r2SCAN+rVV10 gives N24NaSi12TiW5 (Pmm2, #25) a net magnetization of 0.00 μ_B/atom. DFT-r2SCAN gives AuC2Nb2STa (P-6m2, #187) a net magnetization of 0.00 μ_B/atom. DFT-r2SCAN predicts that NaScSn (P4/nmm, #129) has a net magnetization of 0.00 μ_B/atom. DFT-r2SCAN gives Na2CeHgF8 (P4/nmm) a density of 5.43 g cm⁻³ and an E_coh per atom of 4.23 eV per atom. Experimentally, La10O3Si8 (P6/mmm) has a volume of 23.25 Å³/atom (298 K, diffraction). DFT-r2SCAN predicts that La10O3Si8 (P6/mmm, #191) has an average volume per atom of 23.3 Å³/atom. DFT-r2SCAN gives Co4Fe7Ga (P-1, #2) a largest atomic magnetic moment of 2.94 μ_B, a volume magnetization μ_0M of 2.20 T, an absolute value of the spin polarization at E_F of 32 % and an energy change from FM to the most stable non-FM ordering of 120 meV per magnetic atom. DFT-PBEsol gives Al4GaGeTi2 (Cmmm, #65) a density of 4.66 g cm⁻³, an energy relative to the most stable decomposition products of -4 meV per atom and a D(E_F) of 0.29 per eV per atom. DFT-r2SCAN predicts that the point defect V_Al^× in Ag8Al4Y (I4/mmm, #139) (Al-rich) has an energy of formation of 1.38 eV. DFT-r2SCAN predicts that Ca2Li2MgN4Si (P2_1/m, #11) has a ΔE_f of -1.08 eV per atom. the study of adsorption in HSE06 (starting from r2SCAN's structures) gives a (001)-oriented surface of C3A (Ca3Al2O6) (I4/mmm, #139) a F adsorption energy (HSE06) of 1.61 eV. r2SCAN+rVV10 predicts that LiZnGaSi3S3 (P2/m) has a net magnetization of 0.00 μ_B/atom. DFT-r2SCAN gives SrZn3Te4 (I-42m) an elastic shear modulus of 8 GPa and an elastic modulus (E) of 23 GPa. r2SCAN+rVV10 predicts that TbYSb2 (R-3m) (remark: 4f levels left out) has a computed E_g of 0.00 eV. DFT-HSE06 gives Th5N6H2 (R-3m) a computed E_g of 2.69 eV. DFT-r2SCAN predicts that Y2ScS4 (I4/mmm) has a density of 3.67 g cm⁻³, an energy relative to the most stable decomposition products of 71 meV per atom, an E_coh per atom of 5.71 eV per atom and a D(E_F) of 0.28 per eV per atom. DFT-r2SCAN predicts that the (001) surface of BaSc4Ir3Cu (P4/nmm) has a work function Φ of 2.31 eV. DFT-HSE06 gives AlO5PV (C2/c, #15) a ΔE_f of -2.68 eV per atom. DFT-r2SCAN predicts that ordered ScGa0.5Al0.5O3 (P2_1/c, #14) has a net magnetization of 0.00 μ_B/atom. RPBE gives FLa4N3(201) surface (Cmmm, #65) (remark: on (201), next to La and N) a dissociative adsorption barrier of gas-phase N2 (RPBE) of 1.05 eV and an E_TS for N2 dissociation in RPBE of 1.05 eV. RPBE predicts that Fe13Ga3(100) surface (Amm2, #38) (remark: on the first side of (100), next to Fe) has a dissociative adsorption barrier of gas-phase NH3 (RPBE) of 0.71 eV, a RPBE activation energy for NH3* dissociation of 0.96 eV, an E_TS for NH3 dissociation in RPBE of 0.71 eV and a RPBE energy of NH3 fragments coadsorbed on neighboring sites of -0.55 eV. r2SCAN+rVV10 predicts that AgBiO2PbTe (P4/nmm, #129) has a density of 9.26 g cm⁻³, an energy relative to the most stable decomposition products of 16 meV per atom and an E_coh per atom of 3.70 eV per atom. DFT-r2SCAN gives GdO6OsSr2 (C2/m, #12) a net magnetization of 0.00 μ_B/atom. DFT-r2SCAN gives Cu2Gd4O(112) surface (I4/mmm, #139) a work function Φ of 3.42 eV. r2SCAN+U predicts that MgVP4O12 (C2/c) (remark: the magnetic order is undecided) has a largest atomic magnetic moment of 2.25 μ_B, a volume magnetization μ_0M of 0.16 T and an energy change from FM to the most stable non-FM ordering of 0.0 meV per magnetic atom.